Calculated properties

Q: What does PBEsol give for In₂Ga₂PSb₃ (space group P3m1) (on the lattice of In2Ga2AsSb3)?
A: The bulk modulus is 43 GPa.

Task: estimate the PBEsol result for U₃Si (space group I4/mmm) (started as Fmmm).
Answer: bulk modulus 162 GPa
In the lab, U3Si (I4/mcm) shows a bulk modulus of 101.8 GPa.

Q: What does SevenNet-l3i5 (machine-learned potential) give for La₄CoBi₂ (space group Cmmm) (remark: doubtful: it relaxed to a cell whose proportions differ from the given one's by over 8%)?
A: The bulk modulus is 46 GPa.

Task: estimate the PBEsol result for NaBaSrO6At (space group F-43m).
Answer: bulk modulus 83 GPa

Task: estimate the SevenNet-l3i5 (machine-learned potential) result for Co₂Fe₃Ni₂ (space group R3m).
Answer: bulk modulus 269 GPa

Task: estimate the PBEsol result for Nb₂Mo₅ (space group I4/mmm).
Answer: bulk modulus 252 GPa

Task: estimate the r2SCAN result for antifluorite Rb₂O.
Answer: bulk modulus 28 GPa

Task: estimate the LDA result for SnSi4 (space group I41/amd).
Answer: bulk modulus 83 GPa

Q: What does MACE-MPA-0 (machine-learned potential) give for MnCoBi₃ (space group Cmmm)?
A: The bulk modulus is 44 GPa.

Q: What does PBEsol give for Ti4CdSiC2 (space group P-6m2)?
A: The bulk modulus is 148 GPa.

Q: What does r2SCAN give for PtRu₈ (space group I4/mmm)?
A: The bulk modulus is 325 GPa.

Q: What does r²SCAN+rVV10 give for TiSnTaSe₆ (space group P3m1)?
A: The bulk modulus is 38 GPa.

Q: What does PBEsol give for BaPt2P (space group I41/amd)?
A: The bulk modulus is 95 GPa.

Q: What does PBEsol give for Pb₃CdS₄ (space group R3̄m)?
A: The bulk modulus is 65 GPa.

Q: What does EAM (force field) give for FeCo₃Ni₃ (space group I4mm)?
A: The bulk modulus is 169 GPa.

Q: What does N12 give for TaRuFeTl (space group F4̄3m)?
A: The bulk modulus is 215 GPa.

Task: estimate the LDA result for Ne (space group Fm3̄m) (at 4 GPa).
Answer: bulk modulus 32 GPa
In experiments on Ne (solid, Fm-3m) at ambient pressure, the bulk modulus is 1 GPa.

Task: estimate the PET-OMAD-S (machine-learned potential) result for MgCd₅ZnTe₇ (space group R3m).
Answer: bulk modulus 40 GPa

Task: estimate the rVV10 result for HfVS₂Se₂ (space group P3̄m1).
Answer: bulk modulus 39 GPa

Task: estimate the HISS result for Sn₄PbSiN₂ (space group P2/m).
Answer: bulk modulus 69 GPa

Q: What does PET-OMAD-S (machine-learned potential) give for WCuAl (space group Imma)?
A: The bulk modulus is 199 GPa.

Q: What does PET-OMat-S (machine-learned potential) give for Mn3Ru3Pt2Ni2 (space group P4mm) (remark: not the ground state)?
A: The bulk modulus is 190 GPa.

Task: estimate the Stillinger-Weber (force field) result for Cd₄SeTe₃ (space group P3m1).
Answer: bulk modulus 45 GPa

Q: What does HSE06 give for Sn₂Se (space group P6₃/mmc)?
A: The bulk modulus is 48 GPa.